crystal & symmetry & case & observed & theory & remark & calculated band gap [eV] \\
\hline
antifluorite Li$_{2}$O & - & - & band gap 8.0 eV & PBE & - & 5.0 \\
Li$_{4}$TiO$_{4}$ & Cmcm & - & - & HSE06 & - & 6.4 \\
Sn2Ge2SeS2Te & Pm & +1.6% uniaxial strain along [001] & - & rev-vdW-DF2 & - & 0.4 \\
InBNAs & P3m1 & - & - & LDA+SOC & - & 0.0 \\
PbF2 & Fm-3m & +1.5% shear strain between [110] and [001] & unstrained PbF2 (cubic, Fm-3m): band gap 5.0 eV & PBE & - & 4.4 \\
NaLaZr2O6 & Amm2 & - & - & LDA & - & 3.4 \\
Mg$_{2}$GeO$_{2}$S$_{2}$ & Cm & (001) in-plane biaxial strain of +2.4% & - & LDA & - & 0.9 \\
Sn3GeO8 & Pmmm & -1.5% biaxial strain in the (001) plane, other dimensions held & - & HSE06@PBE & - & 2.9 \\
Hf$_{2}$CN & C2 & (001) in-plane biaxial strain of +1.5% & - & LDA & - & 0.0 \\
PtNiGeSi & P2$_{1}$ & uniaxial [100] strain of -0.75% & - & PBE & - & 0.0 \\
Sc3BiO6 & R3 & +0.5% uniaxial strain along [0001] & - & HSE06 & - & 4.2 \\
Cd$_{6}$Se$_{5}$Te & Cm & (010) in-plane biaxial strain of +0.75% & - & LDA & doubtful: the gap is so narrow that the bands may be crossed or inverted & 0.1 \\
MnS$_{2}$ & Pnma & (001) in-plane biaxial strain of +1.6% & unstrained MnS2 (Pa-3): band gap 2.0 eV (approximate value quoted from Zhou et al.) & PBEsol & - & 0.0 \\
HfZr$_{2}$GeS$_{8}$ & Pmm2 & - & - & HSEsol & - & 0.8 \\
PdS & P63/mmc & - & PdS (P42/m): band gap 1.6 eV (approximate, n-type) & PBE & - & 0.0 \\
demicheleite-(Br) (BiSBr) & Pnma & - & optical gap 1.96 eV (optical absorption) & HSE06@PBE & - & 2.6 \\
AlGaAs2 & P4/mmm & - & - & PBEsol & - & 0.0 \\
Ce & P6$_{3}$/mmc & - & Ce (β, hexagonal, P63/mmc): band gap 0 eV (metallic, no gap) & LDA & - & 0.0 \\
Mg2ZnO3 & P-3m1 & +1.5% biaxial strain in the (0001) plane, other dimensions held & - & GLLB-SC & - & 5.4 \\
ordered In$_{0.5}$GaAl$_{0.5}$O$_{3}$ & R3 & uniaxial [0001] strain of +2% & - & HSE06@PBE & - & 3.9 \\
Ga$_{4}$Al$_{4}$N$_{3}$As$_{5}$ & Pm & - & - & PBEsol & - & 0.0 \\
BeSc$_{2}$P$_{2}$S & P-6m2 & - & - & GW (G₀W₀@PBE) & - & 1.3 \\
BaPbO$_{2}$ & R-3m & - & - & HSE06 & - & 0.0 \\
SiGe & Pmma & - & Si0.5Ge0.5 (alloy, amorphous): optical gap 1.45 eV (film, hydrogenated a-Si,Ge:H, about 50 at.% Ge, glow discharge, Tauc plot) & PBEsol & - & 0.2 \\